According to r²SCAN, BaCaPd4Bi4 (I4/mmm) has an atomic volume of 26.6 Å³ per atom.

According to PBE+D3(BJ), In4PAs3 (R3m, No. 160) ((0001)-plane biaxial strain: +1.5%) has an atomic volume of 28.9 Å³ per atom.

According to MACE-MPA-0 (machine-learned potential), Sr2PbSnO6 (P4/mmm) has an atomic volume of 14.9 Å³ per atom.

At the GGA-PBEsol level, NiRuSi4 (R-3m, No. 166) (external pressure of 8 GPa) shows an atomic volume of 13.4 Å³ per atom.

At the PET-MAD-S 1.6 (machine-learned potential) level, Nb2AgCu (P4mm) shows an atomic volume of 16.5 Å³ per atom.

At the GGA-PBEsol level, NiPdPtRu (Pmmm, No. 47) shows an atomic volume of 13.4 Å³ per atom.

At the GGA-PBE level, CoCuHg4 (P6222) shows an atomic volume of 19.6 Å³ per atom.

According to r²SCAN, GeSn4C (P3m1, No. 156) has an atomic volume of 26.5 Å³ per atom.

According to PET-OMat-S (machine-learned potential), SiO2 (silicon dioxide) (Pbca, No. 61) has an atomic volume of 8.3 Å³ per atom. As measured, SiO2 (P3221) has a volume of 13.03 Å³/atom (diffraction).

According to AM05, MoTi (Cmmm, No. 65) ((001)-plane biaxial strain: +1%) has an atomic volume of 15.6 Å³ per atom.

According to SevenNet-l3i5+D3(BJ) (machine-learned potential), Pb2ZrTiO6 (Pmm2) (-0.8% biaxial strain in the (001) plane) has an atomic volume of 13.9 Å³ per atom.

At the rigid-ion Morse (force field) level, GeSiO4 (P2, No. 3) (-1.5% [001] uniaxial strain) (remark: doubtful: the cell may not be fully relaxed) shows an atomic volume of 14.2 Å³ per atom.

At the LDA level, Ca2SbVO6 (I4/m, No. 87) shows an atomic volume of 11.5 Å³ per atom.

According to PET-MAD-S 1.6 (machine-learned potential), PdPtSi (F-43m, No. 216) ((001)-plane biaxial strain: +3%) has an atomic volume of 15.8 Å³ per atom.

At the PET-OMat-S (machine-learned potential) level, TiZrLaKO6 (P2/m, No. 10) shows an atomic volume of 13.3 Å³ per atom.

At the GGA-PBEsol level, NbBiSe4 (Cmmm, No. 65) shows an atomic volume of 28.2 Å³ per atom.

According to GGA-PBEsol, Ga2Al2AsN3 (Fmm2) has an atomic volume of 13.3 Å³ per atom.

According to r²SCAN, GaNbC2 (P63mc) has an atomic volume of 13.5 Å³ per atom.

According to MACE-MPA-0 (machine-learned potential), Cd6TeS3Se2 (Cm, No. 8) has an atomic volume of 29.2 Å³ per atom.

According to GGA-PBE, Zn2SSe (R-3m, No. 166) has an atomic volume of 18.0 Å³ per atom.

At the PET-OMat-S (machine-learned potential) level, InB3P4 (R3m) (at 3 GPa) shows an atomic volume of 14.3 Å³ per atom.

According to r²SCAN+D3(BJ), ZnHgS2 (P63mc, No. 186) has an atomic volume of 22.3 Å³ per atom.

According to PET-MAD-S 1.6+D3(BJ) (machine-learned potential), MgSnO2 (P21/m) has an atomic volume of 15.6 Å³ per atom.

According to GGA-PBEsol, Al2Cu9Co (P-3m1, No. 164) (external pressure of 2.5 GPa) has an atomic volume of 11.5 Å³ per atom.